First-principles data

When Mo3W5 (I-4m2) is calculated with BEEF-vdW, the atomic volume is 16.1 Å^3/atom. We ran PBEsol on TlCsO2 (R-3m) (biaxially strained by -1.5% in the (0001) plane) and found that its theoretical direct gap Eg,dir is 1.351 eV. When ordered Zn2Si0.5Ge0.5O4 (F-43m) is calculated with MACE-MPA-0 (machine-learned potential), the transverse acoustic velocity vT in polycrystalline form is 3.325 km s⁻¹ and the elastic Debye temperature θD is 507.6 K. We ran r2SCAN on AgZr2Mg2 (I4/mmm) (remark: without LO-TO splitting) and found that its highest Γ-point phonon frequency is 226 cm-1. When ordered In0.2Al0.8Sb (Cm) is calculated with HSE06 (remark: doubtful), the me* is 0.24 m_0. When LaRbKSbSe4 (P2/m) is calculated with PET-OMat-S (machine-learned potential), the atomic volume is 32.6 Å^3/atom. We ran TASK on half-Heusler PtHfGe (F-43m) (at a pressure of 15 GPa) and found that its theoretical band gap is 1.57 eV. We ran SG4 on CaGeF6 (Fm-3m) (at a pressure of 4 GPa) and found that its atomic volume is 15.8 Å^3/atom. When NbLa2KO6 (C2/m) (biaxially strained by +3% in the (010) plane) is calculated with HSE06, the atomic volume is 16.5 Å^3/atom. We ran PBEsol on Cu4AgNb (F-43m) and found that its near-Fermi-level density of states (DOS, window half-width ≈ 0.2 eV) is 0.472 states/eV per atom. We ran r2SCAN on CuNiAuHf (Pmmm) and found that its atomic volume is 15.1 Å^3/atom. We ran PBEsol on BaGa2B2O7 (R32) and found that its atomic volume is 15.6 Å^3/atom. Measurements on BaGa2B2O7 (Cmcm) find a volume of 12.36 Å³/atom (diffraction). When Cu2ZrSTe2 (C2/m) is calculated with HISS+SOC, the theoretical direct gap Eg,dir is 1.187 eV. When Mn2FeGe (F-43m) is calculated with r2SCAN, the magnetization M is 2.04 μB/atom. We ran MS-B86bl on Al2TaTi5C4 (P3m1) and found that its atomic volume is 12.8 Å^3/atom. We ran MACE-MPA-0 (machine-learned potential) on KNaTa2O6 (Fm-3m) and found that its frequency of the lowest Γ-point optical mode (negative values denote imaginary frequencies) is -32.81 cm-1. When ordered CaMg2Te2.5S0.5 (C2/m) is calculated with GAM, the theoretical band gap is 1.02 eV. We ran BEEF-vdW on CrB-type CaSi (Cmcm) and found that its atomic volume is 23.8 Å^3/atom. As measured, it has a volume of 24.22 Å³/atom (diffraction). We ran PBEsol on Zn2CuAg (I4/mmm) and found that its frequency of the lowest Γ-point optical mode (negative values denote imaginary frequencies) is 97.67 cm-1, its phonon resistivity ρph perpendicular to c at T = 300 K is 4.315 micro-ohm cm, its ρph(300 K) along c is 4.527 micro-ohm cm, its λe-ph is 0.322 and its electron mean free path (EMFP) at 300 K is 17.86 nm. We ran HSE06 on AgPd5Al4 (P4/mmm) and found that its near-Fermi-level density of states (DOS, window half-width ≈ 0.2 eV) is 0.240 states/eV per atom. We ran MACE-MPA-0 (machine-learned potential) on Ga2AgCaGe (I4mm) (remark: without LO-TO splitting) and found that its highest Γ-point phonon frequency is 204 cm-1. When YTeH (P-6m2) (-1.2% uniaxial strain along [0001]) is calculated with PBEsol, the E(ε) − E(0) is 1.201 meV/atom and the uniaxial stress σ (positive in tension) is -1.653 GPa. We ran DD-RSH-CAM on CaHfO3 (calcium hafnium oxide) (R3c) and found that its theoretical direct gap Eg,dir is 7.925 eV. We ran HSE06 on ZnCu2Ni (P4/mmm) and found that its near-Fermi-level density of states (DOS, window half-width ≈ 0.2 eV) is 0.220 states/eV per atom and its ⟨vF⟩ is 8.504 10⁵ m/s. When K2Te5 (C2/m) is calculated with SCAN (remark: doubtful: it includes the strain energy of another functional's geometry), the enthalpy of formation is -0.62 eV/atom. When PdV2N (R-3m) is calculated with LDA, the atomic volume is 11.1 Å^3/atom. We ran PBEsol on Ta2ZrN (P4/nmm) and found that its frequency of the lowest Γ-point optical mode (negative values denote imaginary frequencies) is 74.76 cm-1. When Nb2HfN (P4/nmm) is calculated with r2SCAN (remark: without LO-TO splitting), the highest Γ-point phonon frequency is 539 cm-1. We ran HSE06 on CsAgC2 (P4/mmm) (remark: doubtful) and found that its direction-averaged hole mass mh (harmonic mean) is 0.982 m_0. When ordered AgI0.75Cl0.25 (Pm-3m) is calculated with PBEsol, the VRH shear modulus G is 13.19 GPa, the aggregate Young's modulus Y (VRH) is 36.30 GPa, the maximum phonon frequency at Γ (simulation cell) is 122.8 cm-1, the Voigt-Reuss-Hill Poisson ratio ν_VRH is 0.376, the isotropic aggregate VP is 3.092 km s⁻¹ and the transverse acoustic velocity vT in polycrystalline form is 1.379 km s⁻¹. We ran PBEsol on Nb2Ta3CN4 (P3m1) and found that its room-temperature resistivity is 22.3 micro-ohm cm. We ran HSE06 on MoTi2Al (Fm-3m) (on the lattice of MoMn2Al) and found that its near-Fermi-level density of states (DOS, window half-width ≈ 0.2 eV) is 0.505 states/eV per atom and its ⟨vF⟩ is 4.294 10⁵ m/s.